Relaxed structures from a DFT study of Fe on Y's site in Y3Al5O12 (Ia-3d)

They can include metastable forms and reference structures, such as a clean host or a free molecule. Learned potentials proposed many of the starting structures, and made any amorphous part.

A periodic cell (Al20FeO48Y11, charge -1, atomic moments summing to 3.9 μB), relaxed in r2SCAN:
80
Lattice="6.0052 6.0052 -6.0052 6.0052 6.0052 6.0052 6.0052 -6.0052 -6.0052" pbc="T T T"
O 11.713 0.592 -10.216
Al 10.568 -0.007 -9.018
Al 14.987 2.985 -9.015
O 13.223 2.457 -8.628
O 9.396 1.204 -8.437
Al 11.999 3.011 -7.511
O 8.404 3.35 -7.245
O 7.788 -0.371 -6.634
O 6.601 -4.216 -6.401
O 11.387 1.792 -6.387
O 12.602 4.224 -6.373
Al 9.003 -1.507 -6.029
Y 9.008 1.496 -6.023
Al 9.005 4.493 -6.035
Y 15.014 4.511 -6.015
Al 6.025 5.991 -6
O 6.595 1.776 -5.675
O 7.785 5.618 -5.501
O 10.224 -0.378 -5.429
O 13.789 6.376 -5.41
O 8.397 -2.625 -4.806
O 14.408 2.65 -4.8
O 9.617 3.371 -4.815
Y 6.02 -3.041 -4.502
Al 5.996 2.988 -4.533
Y 11.995 3.005 -4.516
O 6.374 -0.6 -4.236
O 12.366 0.613 -4.231
O 11.607 5.415 -4.227
O 8.644 1.206 -3.638
O 15.399 4.798 -3.611
O 9.296 7.202 -3.61
O 4.775 2.393 -3.397
O 7.215 3.534 -3.416
O 13.22 8.396 -3.392
Y 4.498 0.001 -3.019
Al 7.505 0.002 -3.021
Y 10.501 0.004 -3.024
Al 8.974 3.029 -3.03
Al 15.012 3.004 -3.013
Al 10.434 5.994 -3.016
Y 13.504 6.006 -3.022
Fe 7.493 6.1 -3.021
O 4.781 -2.397 -2.645
O 10.779 2.41 -2.646
O 13.215 3.614 -2.65
O 8.645 -1.205 -2.406
O 2.618 1.215 -2.422
O 9.325 4.785 -2.394
O 6.372 0.596 -1.806
O 5.676 5.387 -1.801
O 11.609 6.594 -1.814
Y 6.023 3.047 -1.545
Al 11.998 3.008 -1.515
Y 11.998 9.001 -1.525
O 8.386 2.614 -1.23
O 3.593 3.364 -1.232
O 9.616 8.647 -1.224
O 4.217 -0.376 -0.626
O 10.229 0.374 -0.593
O 7.785 6.406 -0.576
O 11.403 4.216 -0.378
Y 8.977 4.522 -0.066
Al 5.99 0.007 -0.015
Y 2.973 1.482 0.019
Al 9.003 1.504 -0.008
Al 6.023 6.014 -0.043
Al 11.996 5.996 -0.022
Al 9.005 7.517 -0.009
O 5.39 1.788 0.346
O 11.392 10.212 0.346
O 6.613 4.216 0.366
O 10.218 6.378 0.59
O 9.611 2.637 1.198
Al 5.998 2.994 1.477
O 8.629 4.787 2.391
O 4.774 3.583 2.609
Al 9.01 2.998 2.978
Al 7.495 6.002 2.984
O 6.351 5.389 4.187

A periodic cell (Al20FeO48Y11, charge -1, atomic moments summing to 3.9 μB), relaxed in r2SCAN with forces of up to 0.17 eV/Å left:
80
Lattice="6.0052 6.0052 -6.0052 6.0052 6.0052 6.0052 6.0052 -6.0052 -6.0052" pbc="T T T"
O 11.718 0.576 -10.185
Al 10.562 -0.028 -8.995
O 13.227 2.411 -8.622
O 9.392 1.189 -8.42
Al 12.006 2.985 -7.502
O 8.405 3.333 -7.222
O 7.789 -0.389 -6.618
O 6.602 -4.235 -6.374
O 11.388 1.777 -6.372
O 12.604 4.197 -6.36
Al 9.006 -1.523 -6.01
Y 9.006 1.473 -6.008
Al 9.002 4.478 -6.008
Y 15.018 4.488 -5.995
Al 6.026 5.972 -5.977
Al 11.998 5.991 -6.006
O 6.59 1.754 -5.663
O 7.79 5.608 -5.458
O 10.222 -0.393 -5.405
O 13.792 6.353 -5.394
O 8.393 -2.646 -4.79
O 14.403 2.631 -4.784
O 9.616 3.344 -4.8
Y 6.011 -3.043 -4.493
Al 5.991 2.96 -4.512
Y 11.996 2.985 -4.494
O 6.37 -0.619 -4.22
O 12.363 0.59 -4.209
O 11.609 5.391 -4.215
O 8.654 1.175 -3.62
O 15.395 4.779 -3.6
O 9.307 7.189 -3.592
O 4.767 2.37 -3.377
O 7.212 3.47 -3.394
O 13.219 8.376 -3.373
Y 4.491 -0.017 -3.004
Al 7.505 -0.019 -3.005
Y 10.506 -0.023 -3.002
Al 2.997 2.981 -2.996
Al 8.971 3.006 -3.016
Al 10.436 5.967 -3
Y 13.501 5.988 -3.004
Fe 7.493 6.175 -3.032
Al 8.99 8.978 -2.996
Al 15.015 8.988 -3.01
O 4.788 -2.417 -2.633
O 10.784 2.381 -2.629
O 13.215 3.594 -2.634
O 8.642 -1.232 -2.393
O 2.617 1.193 -2.4
O 9.321 4.764 -2.385
O 6.37 0.572 -1.792
O 5.656 5.365 -1.774
O 11.61 6.571 -1.801
Y 6.02 3.038 -1.528
Al 12.001 2.984 -1.499
Y 11.996 8.983 -1.509
O 8.393 2.595 -1.212
O 3.587 3.343 -1.214
O 9.616 8.629 -1.203
O 4.218 -0.397 -0.61
O 10.23 0.351 -0.566
O 7.779 6.392 -0.563
O 11.406 4.195 -0.364
Y 8.978 4.508 -0.062
Y 2.985 1.461 0.027
Al 9.004 1.487 0.011
Al 6.02 5.989 -0.026
Al 11.994 5.979 -0.009
Al 9.002 7.497 0.009
O 5.394 1.77 0.36
O 6.619 4.199 0.382
O 11.399 10.192 0.37
O 10.216 6.355 0.605
O 9.612 2.624 1.213
Al 6.001 2.977 1.493
O 8.632 4.769 2.411
O 4.778 3.567 2.626
Al 7.495 5.98 3.005
O 6.356 5.37 4.213

A periodic cell (Al20FeO48Y11, charge -2, atomic moments summing to 3 μB), relaxed in r2SCAN with forces of up to 0.20 eV/Å left:
80
Lattice="6.0052 6.0052 -6.0052 6.0052 6.0052 6.0052 6.0052 -6.0052 -6.0052" pbc="T T T"
O 11.611 0.614 -10.269
Al 10.591 -0.01 -8.988
O 13.277 2.489 -8.593
O 9.412 1.209 -8.413
Al 12.033 3.011 -7.494
O 8.432 3.349 -7.227
O 7.821 -0.366 -6.616
O 6.62 -4.232 -6.42
O 11.412 1.802 -6.365
O 12.621 4.227 -6.349
Al 9.04 -1.497 -6.012
Al 6.022 -0.014 -5.999
Y 9.033 1.495 -6.005
Al 9.023 4.494 -6.013
Y 15.034 4.505 -5.987
Al 6.018 5.991 -5.998
O 6.621 1.78 -5.657
O 7.775 5.589 -5.489
O 10.247 -0.365 -5.396
O 13.821 6.373 -5.39
O 8.428 -2.584 -4.775
O 14.432 2.659 -4.775
O 9.642 3.369 -4.8
Y 6.081 -3.094 -4.485
Al 6.016 2.982 -4.506
Y 12.022 3.006 -4.494
O 6.401 -0.585 -4.211
O 12.368 0.623 -4.187
O 11.643 5.414 -4.207
O 8.683 1.195 -3.619
O 15.41 4.794 -3.582
O 9.458 7.28 -3.62
O 4.788 2.391 -3.375
O 7.241 3.465 -3.39
O 13.237 8.394 -3.367
Fe 7.541 6.311 -3.339
Al 3.035 -3.008 -3.014
Y 4.519 -0.005 -2.997
Al 7.534 0.002 -2.998
Y 10.524 0.006 -3.006
Al 3.019 3.001 -2.984
Al 8.997 3.041 -3.004
Al 10.466 5.995 -2.988
Y 13.531 6.009 -2.998
Al 9.028 9.004 -2.984
O 4.813 -2.403 -2.629
O 10.804 2.406 -2.631
O 13.232 3.618 -2.631
O 8.675 -1.199 -2.371
O 2.64 1.212 -2.413
O 9.408 4.762 -2.361
O 6.395 0.583 -1.783
O 11.649 6.589 -1.785
O 5.628 5.361 -1.742
Al 12.014 3.014 -1.498
Y 6.039 3.079 -1.531
Y 12.025 8.996 -1.502
O 8.415 2.614 -1.209
O 3.597 3.347 -1.2
O 9.652 8.644 -1.19
O 4.231 -0.37 -0.596
O 10.233 0.368 -0.611
O 7.803 6.397 -0.452
O 11.447 4.21 -0.342
Y 9.005 4.541 -0.068
Al 6.009 0.016 0.008
Al 9.03 1.508 0.013
Al 6.047 6.011 -0.029
Al 9.029 7.515 0.025
Y 2.963 1.483 0.094
O 5.439 1.798 0.35
O 6.637 4.215 0.394
O 11.402 10.202 0.367
O 10.258 6.384 0.614
O 9.611 2.656 1.21
Al 6.019 2.996 1.499
O 8.654 4.787 2.421
O 4.816 3.619 2.639
Al 7.516 6.002 3.003
O 6.373 5.379 4.206

A periodic cell (Al20FeO48Y11, charge -2, atomic moments summing to 3 μB), relaxed in r2SCAN with forces of up to 0.11 eV/Å left:
80
Lattice="6.0052 6.0052 -6.0052 6.0052 6.0052 6.0052 6.0052 -6.0052 -6.0052" pbc="T T T"
O 11.567 0.632 -10.279
Al 8.995 -3.003 -8.993
Al 10.557 -0.005 -9
Al 15.005 3.009 -8.995
O 13.249 2.505 -8.59
O 9.381 1.213 -8.414
Al 12.002 3.022 -7.495
O 8.401 3.354 -7.225
O 7.792 -0.362 -6.619
O 6.595 -4.221 -6.416
O 11.386 1.806 -6.372
O 12.592 4.234 -6.348
Al 9.011 -1.496 -6.016
Y 9.008 1.501 -6.005
Al 8.991 4.501 -6.012
Y 15.011 4.517 -5.997
Al 5.997 5.996 -5.995
O 6.591 1.781 -5.666
O 7.752 5.597 -5.489
O 10.224 -0.363 -5.413
O 13.793 6.377 -5.388
O 8.4 -2.581 -4.776
O 14.399 2.664 -4.785
O 9.612 3.374 -4.801
Y 6.044 -3.084 -4.482
Al 5.991 2.985 -4.513
Y 11.986 3.01 -4.498
O 6.371 -0.579 -4.214
O 12.348 0.623 -4.2
O 11.612 5.421 -4.208
O 8.657 1.194 -3.627
O 15.379 4.796 -3.588
O 9.415 7.282 -3.618
O 4.76 2.399 -3.382
O 7.214 3.456 -3.391
O 13.208 8.399 -3.367
Fe 7.471 6.339 -3.238
Y 4.492 0.002 -2.998
Al 7.504 0.008 -3.001
Y 10.501 0.009 -3.005
Al 8.97 3.042 -3.006
Al 10.431 6 -2.993
Y 13.501 6.011 -3.001
O 4.78 -2.399 -2.628
O 10.779 2.404 -2.636
O 13.203 3.622 -2.638
O 8.648 -1.191 -2.374
O 2.613 1.217 -2.418
O 9.384 4.759 -2.361
O 6.366 0.59 -1.785
O 5.619 5.371 -1.766
O 11.617 6.591 -1.79
Al 11.987 3.016 -1.503
Y 6.011 3.072 -1.53
Y 11.993 9.008 -1.505
O 8.386 2.616 -1.213
O 3.572 3.354 -1.207
O 9.626 8.653 -1.195
O 4.202 -0.365 -0.598
O 10.206 0.375 -0.612
O 7.778 6.407 -0.488
O 11.418 4.213 -0.347
Y 8.979 4.535 -0.073
Al 5.981 0.021 0.005
Al 9 1.512 0.009
Al 6.022 6.016 -0.04
Al 11.997 5.995 0.001
Al 9.001 7.522 0.015
Y 2.936 1.487 0.093
O 5.409 1.801 0.353
O 6.612 4.221 0.384
O 11.377 10.209 0.368
O 10.222 6.385 0.608
O 9.578 2.659 1.209
Al 5.995 3.003 1.495
O 8.625 4.794 2.42
O 4.789 3.625 2.632
Al 9.008 3.004 2.989
Al 7.487 6.008 3.002
O 6.347 5.385 4.204

A periodic cell (Al20FeO48Y11, charge -1, atomic moments summing to 3.9 μB), relaxed in r2SCAN with forces of up to 0.14 eV/Å left:
80
Lattice="6.0052 6.0052 -6.0052 6.0052 6.0052 6.0052 6.0052 -6.0052 -6.0052" pbc="T T T"
O 11.714 0.601 -10.215
Al 10.594 0 -8.996
O 13.247 2.443 -8.619
O 9.42 1.212 -8.412
Al 12.029 3.007 -7.497
O 8.425 3.36 -7.221
O 7.813 -0.368 -6.615
O 6.627 -4.217 -6.384
O 11.413 1.797 -6.368
O 12.627 4.223 -6.358
Al 9.03 -1.503 -6.009
Al 6.019 -0.005 -6.009
Y 9.033 1.498 -6.006
Al 9.025 4.498 -6.004
Y 15.035 4.512 -5.997
Al 6.039 5.996 -5.988
O 6.619 1.779 -5.658
O 10.252 -0.373 -5.416
O 7.805 5.619 -5.44
O 13.813 6.378 -5.391
O 8.422 -2.62 -4.787
O 14.435 2.66 -4.777
O 9.641 3.37 -4.794
Y 6.042 -3.033 -4.486
Al 6.015 2.987 -4.516
Y 12.021 3.007 -4.497
O 6.4 -0.6 -4.217
O 12.381 0.619 -4.2
O 11.633 5.414 -4.21
O 8.671 1.203 -3.616
O 15.423 4.806 -3.59
O 9.336 7.212 -3.601
O 4.797 2.397 -3.376
O 7.238 3.522 -3.404
O 13.245 8.399 -3.37
Fe 7.523 6.107 -3.119
Al 3.03 -3 -3.007
Y 4.523 0.003 -3.001
Al 7.529 0.002 -3
Y 10.526 0.006 -3.004
Al 3.026 3.012 -2.994
Al 8.996 3.033 -3.009
Al 10.459 5.997 -2.998
Y 13.53 6.008 -3.002
Al 9.007 8.992 -2.988
O 4.807 -2.395 -2.625
O 10.803 2.418 -2.625
O 13.24 3.617 -2.631
O 8.666 -1.208 -2.386
O 2.644 1.219 -2.399
O 9.335 4.797 -2.389
O 6.396 0.595 -1.785
O 5.715 5.398 -1.792
O 11.635 6.597 -1.798
Al 12.025 3.011 -1.496
Y 6.049 3.058 -1.527
Y 12.022 9.002 -1.505
O 8.414 2.622 -1.211
O 3.623 3.37 -1.214
O 9.638 8.646 -1.202
O 4.235 -0.372 -0.603
O 10.247 0.377 -0.582
O 7.811 6.408 -0.509
O 11.426 4.221 -0.363
Y 8.999 4.534 -0.051
Al 6.014 0.009 0.003
Y 3.001 1.489 0.034
Al 9.026 1.51 0.011
Al 6.053 6.017 -0.026
Al 9.034 7.522 0.021
O 5.416 1.791 0.364
O 6.633 4.218 0.385
O 11.414 10.214 0.364
O 10.253 6.383 0.611
O 9.633 2.643 1.216
Al 6.023 2.996 1.498
O 8.653 4.792 2.413
O 4.801 3.587 2.631
Al 7.52 6.008 3.005
O 6.382 5.393 4.215

A periodic cell (Al20FeO48Y11, atomic moments summing to 4.8 μB), relaxed in r2SCAN with forces of up to 0.13 eV/Å left:
80
Lattice="6.0052 6.0052 -6.0052 6.0052 6.0052 6.0052 6.0052 -6.0052 -6.0052" pbc="T T T"
O 11.799 0.583 -10.184
Al 10.604 0.006 -9.003
O 13.233 2.389 -8.627
O 9.436 1.207 -8.409
Al 12.026 2.998 -7.499
O 8.429 3.367 -7.219
O 7.805 -0.366 -6.615
O 6.631 -4.214 -6.375
O 11.42 1.792 -6.364
O 12.622 4.221 -6.365
Al 9.026 -1.498 -6.01
Al 6.012 0.002 -6.01
Y 9.031 1.498 -6.01
Al 9.028 4.498 -5.996
Y 15.034 4.512 -5.999
Al 6.049 5.994 -5.991
Al 12.015 6.008 -5.999
O 6.617 1.785 -5.65
O 10.262 -0.371 -5.443
O 7.816 5.622 -5.372
O 13.809 6.377 -5.394
O 8.42 -2.628 -4.793
O 14.44 2.658 -4.78
O 9.635 3.365 -4.79
Y 6.037 -3 -4.498
Al 6.013 2.999 -4.514
Y 12.025 3.01 -4.495
O 6.394 -0.605 -4.217
O 12.385 0.614 -4.2
O 11.618 5.411 -4.204
O 8.665 1.206 -3.61
O 15.442 4.811 -3.591
O 9.247 7.176 -3.587
O 4.808 2.396 -3.37
O 7.232 3.585 -3.397
O 13.248 8.4 -3.369
Fe 7.525 6 -3.068
Al 3.031 -3.002 -3.002
Y 4.519 0.003 -3.003
Al 7.523 0 -3.001
Y 10.527 0.002 -3.001
Al 3.033 3.015 -3
Al 8.992 3.018 -3.017
Al 10.451 6.007 -3.002
Y 13.529 6.007 -3
Al 8.992 8.992 -2.986
O 4.813 -2.392 -2.63
O 10.794 2.443 -2.625
O 13.249 3.617 -2.629
O 8.656 -1.214 -2.392
O 2.649 1.222 -2.393
O 9.229 4.849 -2.437
O 6.393 0.607 -1.785
O 5.828 5.442 -1.849
O 11.617 6.601 -1.802
Y 6.049 3.017 -1.515
Al 12.028 3.013 -1.497
Y 12.022 9.003 -1.504
O 8.421 2.637 -1.211
O 3.644 3.386 -1.218
O 9.631 8.646 -1.211
O 4.226 -0.368 -0.604
O 10.256 0.376 -0.572
O 7.82 6.4 -0.551
O 11.406 4.227 -0.377
Y 3.006 1.499 0.001
Al 9.025 1.507 0.007
Y 9.001 4.53 -0.008
Al 6.064 6.026 -0.013
Al 9.036 7.521 0.013
O 5.403 1.786 0.376
O 6.625 4.217 0.371
O 11.419 10.223 0.364
O 10.247 6.382 0.616
O 9.643 2.63 1.221
Al 6.021 2.999 1.501
O 8.653 4.792 2.399
O 4.79 3.574 2.632
Al 7.525 6.01 3.006
O 6.394 5.399 4.223

A periodic cell (Al20FeO48Y11, charge -1, atomic moments summing to 3.9 μB), relaxed in r2SCAN:
80
Lattice="6.0052 6.0052 -6.0052 6.0052 6.0052 6.0052 6.0052 -6.0052 -6.0052" pbc="T T T"
O 11.705 0.602 -10.21
Al 10.577 -0.005 -9.012
Al 9.015 2.99 -9.01
O 13.225 2.476 -8.6
O 9.402 1.196 -8.415
Al 12.002 3.013 -7.487
O 8.411 3.341 -7.227
O 7.792 -0.378 -6.611
O 6.616 -4.224 -6.381
O 11.397 1.79 -6.363
O 12.607 4.222 -6.345
Al 9.008 -1.515 -6.007
Y 9.017 1.487 -6.006
Al 9.016 4.482 -6.018
Y 15.023 4.502 -5.997
Al 6.034 5.988 -5.972
Al 12.004 6.006 -5.995
O 6.605 1.777 -5.646
O 7.793 5.596 -5.481
O 10.231 -0.383 -5.415
O 13.799 6.369 -5.388
O 8.397 -2.628 -4.785
O 14.413 2.64 -4.781
O 9.621 3.359 -4.795
Y 6.03 -3.062 -4.47
Al 6.006 2.993 -4.507
Y 12.002 3.001 -4.492
O 6.377 -0.601 -4.214
O 12.371 0.606 -4.208
O 11.616 5.41 -4.2
O 8.647 1.204 -3.611
O 15.407 4.791 -3.591
O 9.313 7.205 -3.607
O 4.79 2.389 -3.372
O 7.224 3.559 -3.385
O 13.224 8.389 -3.367
Y 4.505 -0.008 -2.997
Al 7.51 -0.007 -2.998
Y 10.508 -0.008 -2.997
Al 3.012 2.997 -2.991
Al 8.988 3.015 -3.008
Al 10.442 6.008 -3
Y 13.512 5.997 -2.996
Al 8.979 8.973 -2.987
Fe 7.506 5.913 -2.911
O 4.78 -2.4 -2.621
O 10.787 2.411 -2.622
O 13.226 3.606 -2.627
O 8.654 -1.207 -2.383
O 2.63 1.209 -2.403
O 9.32 4.791 -2.397
O 6.382 0.593 -1.781
O 5.692 5.397 -1.79
O 11.616 6.591 -1.79
Y 6.024 3.03 -1.511
Al 12.01 3.003 -1.49
Y 11.999 8.998 -1.501
O 8.402 2.614 -1.21
O 3.608 3.357 -1.209
O 9.621 8.636 -1.203
O 4.227 -0.383 -0.604
O 10.235 0.369 -0.582
O 7.789 6.385 -0.558
O 11.404 4.209 -0.356
Al 9.012 1.497 0.012
Y 8.988 4.511 -0.029
Al 6.025 6.009 -0.014
Al 12.001 5.992 0.004
Al 9.007 7.508 0.007
Y 2.978 1.467 0.057
O 5.402 1.781 0.371
O 6.611 4.211 0.387
O 11.397 10.209 0.369
O 10.223 6.372 0.611
O 9.611 2.63 1.22
Al 6.001 2.989 1.505
O 8.631 4.782 2.409
O 4.779 3.583 2.633
Al 7.502 5.999 3.008
O 6.359 5.384 4.208

A periodic cell (Al20FeO48Y11, charge -2, atomic moments summing to 3 μB), relaxed in r2SCAN with forces of up to 0.16 eV/Å left:
80
Lattice="6.0052 6.0052 -6.0052 6.0052 6.0052 6.0052 6.0052 -6.0052 -6.0052" pbc="T T T"
O 11.625 0.643 -10.258
Al 10.581 -0.002 -9.015
O 13.251 2.491 -8.605
O 9.393 1.205 -8.425
Al 12.014 3.008 -7.5
O 8.415 3.338 -7.232
O 7.799 -0.367 -6.624
O 6.615 -4.217 -6.406
O 11.385 1.801 -6.369
O 12.612 4.22 -6.354
Al 9.011 -1.507 -6.018
Y 9.017 1.489 -6.011
Al 9.012 4.493 -6.028
Y 15.027 4.51 -6.003
Al 6.028 5.998 -5.979
O 6.601 1.779 -5.671
O 7.782 5.609 -5.549
O 10.221 -0.375 -5.399
O 13.808 6.368 -5.397
O 8.394 -2.609 -4.792
O 14.417 2.66 -4.788
O 9.627 3.367 -4.809
Y 6.033 -3.077 -4.485
Al 6.005 2.986 -4.517
Y 12.002 3.009 -4.501
O 6.38 -0.583 -4.224
O 12.359 0.62 -4.203
O 11.629 5.413 -4.219
O 9.402 7.254 -3.653
O 8.666 1.193 -3.631
O 15.399 4.795 -3.598
O 4.782 2.394 -3.382
O 7.238 3.472 -3.406
O 13.22 8.392 -3.374
Y 4.5 -0.001 -3.01
Al 7.517 -0.001 -3.01
Y 10.511 -0.002 -3.006
Al 3.011 3.002 -2.995
Al 8.992 3.029 -3.015
Al 10.443 6.005 -3.012
Y 13.513 6.003 -3.007
Al 9 8.98 -3.003
Fe 7.521 6.077 -2.827
O 4.791 -2.403 -2.632
O 10.796 2.4 -2.638
O 13.219 3.616 -2.642
O 8.66 -1.202 -2.389
O 2.627 1.214 -2.42
O 9.406 4.755 -2.366
O 6.383 0.583 -1.795
O 11.628 6.594 -1.802
O 5.602 5.367 -1.746
Al 12.005 3.012 -1.502
Y 6.043 3.083 -1.534
Y 12.003 9.006 -1.515
O 8.403 2.602 -1.22
O 3.584 3.35 -1.212
O 9.631 8.645 -1.206
O 4.233 -0.38 -0.616
O 10.227 0.367 -0.606
O 7.764 6.419 -0.504
O 11.428 4.211 -0.352
Y 8.974 4.533 -0.081
Al 6.002 0.01 -0.006
Al 9.018 1.502 0.006
Al 6.01 6.01 -0.02
Al 12.001 5.993 -0.01
Al 9.008 7.518 0.007
Y 2.976 1.468 0.067
O 5.426 1.793 0.34
O 6.619 4.222 0.397
O 11.395 10.208 0.362
O 10.227 6.381 0.597
O 9.592 2.654 1.204
Al 6.002 2.991 1.492
O 8.634 4.787 2.417
O 4.792 3.604 2.625
Al 9.018 2.997 2.987
Al 7.499 6.002 3.001
O 6.348 5.379 4.191

A periodic cell (Al40FeO96Y23, charge -1, atomic moments summing to 3.9 μB), relaxed in r2SCAN:
160
Lattice="0 0 -12.0104 0 12.0104 0 12.0104 0 0" pbc="T T T"
Y 2.972 1.467 -11.955
Al 9.008 1.494 -12.004
Al 3.002 4.49 -12.007
Y 9.016 4.495 -12.001
Al 0 5.994 -12.008
Al 6.005 6.001 -12.009
Y 3 7.498 -12.006
Y 9.018 10.507 -12.003
Al 0.028 11.995 -11.982
Al 5.997 12.006 -12.005
O 0.598 7.782 -11.663
O 11.39 10.207 -11.651
O 5.402 1.78 -11.63
O 6.609 4.212 -11.635
O 1.786 11.617 -11.507
O 7.788 0.362 -11.401
O 4.221 5.626 -11.411
O 10.218 6.372 -11.407
O 9.609 2.625 -10.789
O 2.388 3.376 -10.785
O 8.402 8.638 -10.797
O 3.62 9.369 -10.81
Y 0.026 2.947 -10.48
Al 6.004 2.996 -10.501
Y 5.995 9.014 -10.509
Al 12.006 8.994 -10.521
O 11.704 0.605 -10.211
O 0.371 5.41 -10.223
O 6.374 6.608 -10.221
O 5.614 11.405 -10.213
O 3.313 1.21 -9.593
O 8.639 4.79 -9.613
O 2.654 7.203 -9.626
O 9.397 10.803 -9.611
O 7.223 2.394 -9.37
O 4.787 3.599 -9.373
O 10.783 8.396 -9.386
O 1.215 9.524 -9.401
Al 10.571 0 -9.013
Al 2.984 2.983 -8.993
Al 9.017 2.996 -9.005
Al 1.507 6.006 -9.009
Y 4.502 6.005 -9.007
Al 7.508 6.004 -9.006
Y 10.518 6.006 -9.009
Al 2.973 9.036 -9.023
Al 9.016 9.012 -9.011
Al 4.44 12.005 -9.007
Y 7.506 12.009 -9.007
Fe 1.5 0.107 -8.875
O 1.22 2.438 -8.598
O 10.79 3.612 -8.631
O 4.784 8.42 -8.642
O 7.224 9.616 -8.644
O 9.397 1.206 -8.407
O 2.643 4.798 -8.391
O 8.637 7.22 -8.399
O 3.308 10.809 -8.395
O 5.615 0.6 -7.801
O 6.375 5.4 -7.791
O 0.372 6.603 -7.794
O 11.697 11.416 -7.799
Y 5.997 2.996 -7.505
Al 12.004 3.013 -7.492
Al 6.003 9.015 -7.513
Y 0.031 9.061 -7.539
O 3.625 2.647 -7.204
O 8.405 3.371 -7.219
O 2.393 8.631 -7.222
O 9.611 9.387 -7.226
O 1.783 0.409 -6.582
O 10.22 5.64 -6.609
O 4.221 6.38 -6.605
O 7.788 11.648 -6.612
O 11.388 1.802 -6.362
O 0.6 4.227 -6.357
O 6.607 7.797 -6.38
O 5.402 10.228 -6.381
Y 2.976 10.534 -6.059
Al 0.017 0.015 -6.024
Al 5.994 0.003 -6.012
Al 3.007 1.515 -5.997
Y 9.014 1.502 -6.012
Y 3.001 4.512 -6.004
Al 9.006 4.507 -6.005
Al 0.002 6.018 -6.01
Al 6.006 6.008 -6.006
Al 3.004 7.515 -6.005
Y 9.016 7.517 -6.013
Al 9.008 10.516 -6.012
O 11.405 7.801 -5.652
O 6.606 1.789 -5.636
O 5.406 4.221 -5.631
O 0.614 10.233 -5.631
O 4.219 0.376 -5.397
O 7.794 5.642 -5.402
O 1.791 6.381 -5.396
O 10.227 11.645 -5.412
O 2.4 2.649 -4.782
O 9.606 3.377 -4.787
O 3.61 8.652 -4.798
O 8.402 9.383 -4.795
Y 0.001 3.004 -4.496
Al 6.005 3.003 -4.501
Al -0.001 9.011 -4.517
Y 5.997 9.015 -4.513
O 0.36 0.615 -4.213
O 11.64 5.409 -4.219
O 5.637 6.61 -4.217
O 6.372 11.405 -4.218
O 8.636 1.216 -3.608
O 3.371 4.788 -3.599
O 9.374 7.22 -3.611
O 2.629 10.794 -3.6
O 4.792 2.398 -3.369
O 7.218 3.606 -3.366
O 1.211 8.399 -3.383
O 10.79 9.607 -3.381
Al 7.503 0.001 -3.004
Y 10.508 0 -3.003
Al 2.999 2.997 -2.991
Al 9.005 3.002 -2.999
Y 1.501 6.005 -3.003
Al 4.504 6.002 -3.003
Y 7.506 6.006 -3.004
Al 10.506 6.006 -3.005
Al 3.002 9.008 -3.013
Al 9.007 9.009 -3.007
Al 1.494 12.008 -3.001
Y 4.493 12.009 -3
O 10.791 2.403 -2.628
O 1.21 3.612 -2.627
O 7.22 8.403 -2.639
O 4.794 9.61 -2.636
O 2.628 1.213 -2.405
O 9.374 4.792 -2.397
O 3.372 7.217 -2.408
O 8.637 10.796 -2.4
O 6.376 0.608 -1.787
O 5.637 5.397 -1.788
O 11.64 6.6 -1.79
O 0.345 11.391 -1.808
Y 5.995 2.994 -1.491
Al 12.007 3.003 -1.492
Y 0.002 9.011 -1.511
Al 6.007 9.005 -1.503
O 8.405 2.628 -1.21
O 3.606 3.356 -1.207
O 9.607 8.635 -1.22
O 2.405 9.353 -1.227
O 10.226 0.365 -0.591
O 1.79 5.626 -0.608
O 7.792 6.369 -0.604
O 4.232 11.631 -0.612
O 0.606 1.786 -0.375
O 11.402 4.21 -0.354
O 5.405 7.788 -0.372
O 6.61 10.22 -0.369
Al 9.005 7.505 -0.001
Al 3.006 10.498 -0.015
